Calculated properties

| Formula | Symmetry | System | Functional | Result | experimental value |
|---|---|---|---|---|---|
| PtAuIn4 | R-3m | - | GGA-PBEsol | lattice constant a 4.555 Å; lattice constant c 22.37 Å; density 10.55 g/cm³; mean distance to the nearest neighbour 2.758 Å; shortest distance from Pt to its first shell of neighbours 2.732 Å; longest distance from Pt to its first shell of neighbours 2.769 Å | - |
| beta-ClCs | - | external pressure of 6 GPa | GGA-PBEsol | lattice constant a 6.405 Å; density 4.255 g/cm³; mean distance to the nearest neighbour 3.203 Å; shortest distance from Cl to its first shell of neighbours 3.203 Å; longest distance from Cl to its first shell of neighbours 3.203 Å; change in volume -20.02 % | ClCs (halite type, Fm-3m) at ambient pressure: density 3.23 g/cm³ (high-temperature phase); ClCs (β (B1), Fm-3m) at ambient pressure: a = 7.1 Å (above 730 K) |
| trigonal BaSi$_{2}$ | No. 164 | - | GGA-PBE | lattice constant a 4.069 Å; lattice constant c 5.343 Å; density 4.194 g/cm³; mean distance to the nearest neighbour 2.734 Å; shortest distance from Si to its first shell of neighbours 2.447 Å; longest distance from Si to its first shell of neighbours 2.447 Å | a = 4.047, c = 5.33 Å (experimental value quoted from Evers), density 4.26 g/cm³ (high-pressure form, EuGe2 type) |
| AlIn$_{2}$N$_{7}$Sc$_{4}$ | No. 160 | ε_[0001] = +0.75%, uniaxial | GGA-PBE | lattice constant a 3.199 Å; lattice constant c 54.93 Å; density 5.470 g/cm³; mean distance to the nearest neighbour 2.239 Å; shortest distance from Al to its first shell of neighbours 2.152 Å; longest distance from Al to its first shell of neighbours 2.171 Å | - |
| Ge$_{7}$SSe$_{7}$Sn | No. 6 | - | rVV10 | lattice constant a 4.515 Å; lattice constant b 3.955 Å; lattice constant c 22.58 Å; density 4.992 g/cm³; mean distance to the nearest neighbour 2.607 Å; β of the conventional cell 90.47 ° | - |
| AuCo$_{2}$Sn | No. 187 | ↑↓↑↓ spin stacking of (0001) planes | GGA-PBEsol | lattice constant a 3.917 Å; lattice constant c 4.780 Å; density 11.34 g/cm³; mean distance to the nearest neighbour 2.437 Å | - |
| HfO$_{4}$Zr | No. 166 | external pressure of 6 GPa | GGA-PBEsol | lattice constant a 3.546 Å; lattice constant c 17.37 Å; density 8.789 g/cm³; mean distance to the nearest neighbour 2.167 Å; shortest distance from O to its first shell of neighbours 2.163 Å; longest distance from O to its first shell of neighbours 2.180 Å | - |
| Mg$_{2}$Na$_{4}$S$_{3}$Se | No. 42 | ε_[010] = +3%, uniaxial | GGA-PBEsol | lattice constant a 8.761 Å; lattice constant b 9.137 Å; lattice constant c 12.78 Å; density 2.050 g/cm³; mean distance to the nearest neighbour 2.639 Å; shortest distance from Mg to its first shell of neighbours 2.545 Å | - |
| DyGaNi | No. 62 | - | GGA-PBE | lattice constant a 6.843 Å; lattice constant b 4.279 Å; lattice constant c 7.346 Å | - |
| Fe$_{3}$Mn$_{2}$ | No. 69 | -2.4% biaxial strain parallel to (001) | GGA-PBEsol | lattice constant a 2.693 Å; lattice constant b 3.807 Å; lattice constant c 20.19 Å; density 8.904 g/cm³; mean distance to the nearest neighbour 2.331 Å; shortest distance from Fe to its first shell of neighbours 2.331 Å | - |
| GeRu$_{4}$Si | No. 187 | - | GGA-PBEsol | lattice constant a 4.204 Å; lattice constant c 5.247 Å; density 10.45 g/cm³; mean distance to the nearest neighbour 2.479 Å; shortest distance from Ge to its first shell of neighbours 2.427 Å; longest distance from Ge to its first shell of neighbours 2.768 Å | - |
| Cu$_{6}$Se$_{8}$TaV | No. 115 | -2% biaxial strain parallel to (001) | GGA-PBEsol | lattice constant a 7.704 Å; lattice constant c 5.613 Å; density 6.206 g/cm³; mean distance to the nearest neighbour 2.380 Å; shortest distance from Cu to its first shell of neighbours 2.358 Å; longest distance from Cu to its first shell of neighbours 2.415 Å | - |
| NbRu$_{2}$Si$_{2}$Zr | No. 6 | - | r²SCAN | lattice constant a 6.550 Å; lattice constant b 3.756 Å; lattice constant c 11.18 Å; density 8.012 g/cm³; mean distance to the nearest neighbour 2.539 Å; β of the conventional cell 90.40 ° | - |
| CoNiRu$_{2}$Si$_{8}$ | No. 10 | - | LDA | lattice constant a 6.559 Å; lattice constant b 3.783 Å; lattice constant c 6.912 Å; density 5.558 g/cm³; mean distance to the nearest neighbour 2.305 Å; β of the conventional cell 108.5 ° | - |
| Fe$_{6}$NiPt | No. 123 | ε_[110] = +1.5%, uniaxial | GGA-PBEsol | lattice constant a 3.959 Å; density 10.33 g/cm³; mean distance to the nearest neighbour 2.468 Å; shortest distance from Ni to its first shell of neighbours 2.445 Å; longest distance from Ni to its first shell of neighbours 2.445 Å; mean transverse strain -0.636 % | - |
| S$_{3}$SeZn$_{4}$ | No. 156 | - | GGA-PBEsol | lattice constant a 3.832 Å; lattice constant c 12.59 Å; density 4.529 g/cm³; mean distance to the nearest neighbour 2.334 Å | - |
| CdPbS$_{2}$ | No. 156 | - | GGA-PBE | lattice constant a 4.259 Å; lattice constant c 7.820 Å; density 5.188 g/cm³; mean distance to the nearest neighbour 2.641 Å; shortest distance from Pb to its first shell of neighbours 2.787 Å; longest distance from Pb to its first shell of neighbours 3.119 Å | - |
| CaZn2 | Imma | at 2 GPa | GGA-PBEsol | lattice constant a 4.463 Å; lattice constant b 7.150 Å; lattice constant c 7.295 Å; density 4.875 g/cm³; mean distance to the nearest neighbour 2.718 Å; shortest distance from Ca to its first shell of neighbours 3.044 Å | CaZn2 (Imma): a = 4.591, b = 7.337, c = 7.667 Å (on the paper's own axes) |
| C$_{2}$GePb$_{3}$ | No. 156 | external pressure of 2 GPa | LDA | lattice constant a 3.629 Å; lattice constant c 21.92 Å; density 9.543 g/cm³; mean distance to the nearest neighbour 2.387 Å; shortest distance from Ge to its first shell of neighbours 2.730 Å; longest distance from Ge to its first shell of neighbours 3.096 Å | - |
| Pt3Cd3Ga2 | Pmm2 | - | GGA-PBEsol | lattice constant a 4.313 Å; lattice constant b 5.795 Å; lattice constant c 5.393 Å; density 13.08 g/cm³; mean distance to the nearest neighbour 2.729 Å | - |
| CdMg$_{3}$O$_{8}$Zn$_{4}$ | No. 6 | external pressure of 12 GPa | GGA-PBE | lattice constant a 5.143 Å; lattice constant b 6.542 Å; lattice constant c 5.597 Å; density 5.069 g/cm³; mean distance to the nearest neighbour 1.946 Å; shortest distance from O to its first shell of neighbours 1.900 Å | - |
| beta-V2N | P-31m | - | GGA-PBEsol | lattice constant a 4.866 Å; lattice constant c 4.510 Å; density 6.245 g/cm³; mean distance to the nearest neighbour 1.977 Å | a = 4.91, c = 4.55 Å (β, hexagonal, beta phase, range VN0.37 to VN0.493), density 5.99 g/cm³ (specific gravity) |
| AlIn$_{3}$O$_{6}$ | No. 146 | -0.8% biaxial strain parallel to (0001) | LDA | lattice constant a 5.251 Å; lattice constant c 14.04 Å; density 6.946 g/cm³; mean distance to the nearest neighbour 1.972 Å; shortest distance from In to its first shell of neighbours 2.082 Å; longest distance from In to its first shell of neighbours 2.252 Å | - |
| C$_{2}$HfN$_{3}$Zr$_{4}$ | No. 166 | - | GGA-PBE | lattice constant a 3.278 Å; lattice constant c 40.12 Å; density 8.132 g/cm³; mean distance to the nearest neighbour 2.295 Å | - |